First-principles data

MACE-MPA-0 (machine-learned potential) run on L10 NiCu finished: volume per atom = 11.5 A^3/atom
PET-OMAD-S (machine-learned potential) run on 4H-ZnS finished: volume per atom = 19.2 A^3/atom [lab value: volume 19.81 Å³/atom (4-layer polytype, diffraction)]
PBE+D3 run on ZnSe finished: volume per atom = 22.7 A^3/atom [lab value: volume 22.55 Å³/atom (diffraction)]
GFN1-xTB (tight binding) run on Cu, -1.6% biaxial strain in the (001) plane finished: volume per atom = 13.9 A^3/atom [lab value: unstrained Cu (Fm-3m): volume 11.81 Å³/atom (diffraction)]
DFT (PBE) run on TiNbC2 [P4/mmm, no. 123], 1 + 1 superlattice finished: volume per atom = 10.8 A^3/atom
r2SCAN meta-GGA run on B2 RuAl [Pm-3m, no. 221] finished: volume per atom = 13.3 A^3/atom [lab value: volume 13.39 Å³/atom (diffraction)]
DFT (PBEsol) run on wurtzite BP, +0.8% biaxial strain in the (11-20) plane finished: volume per atom = 11.7 A^3/atom [lab value: unstrained BP (F-43m): volume 11.77 Å³/atom (diffraction)]
PET-MAD-S 1.6 (machine-learned potential) run on diamond cubic Sn finished: volume per atom = 35.6 A^3/atom [lab value: volume 34.19 Å³/atom (diffraction)]
DFT-LDA run on CsCl-type TiOs finished: volume per atom = 14.1 A^3/atom [lab value: volume 14.61 Å³/atom (diffraction)]
PET-MAD-S 1.6 (machine-learned potential) run on KSnAs [P63mc, no. 186] finished: volume per atom = 31.4 A^3/atom [lab value: volume 31.13 Å³/atom (diffraction)]
MACE-MPA-0 (machine-learned potential) run on CuAl [P4/mmm, no. 123] (remark: doubtful: it relaxed to a cell whose proportions differ from the given one's by over 8%) finished: volume per atom = 13.4 A^3/atom [lab value: CuAl (C2/m): volume 14.03 Å³/atom (diffraction)]
DFT (PBEsol) run on TaGa2 [P6/mmm, no. 191] finished: volume per atom = 15.7 A^3/atom
DFT (PBEsol) run on cubic CdSe [F-43m, no. 216] finished: volume per atom = 28.2 A^3/atom [lab value: CdSe (P63mc): volume 28.05 Å³/atom (diffraction)]
DFT (PBEsol) run on Na2Te [Fm-3m, no. 225] finished: volume per atom = 31.6 A^3/atom [lab value: volume 32.42 Å³/atom (diffraction)]
PBEsol+D3(BJ) run on ZnTe, -1% biaxial strain in the (110) plane finished: volume per atom = 26.5 A^3/atom [lab value: unstrained ZnTe (F-43m): volume 28.08 Å³/atom (diffraction)]
DFT (PBEsol) run on ZrNb2C [P63/mmc] finished: volume per atom = 16.0 A^3/atom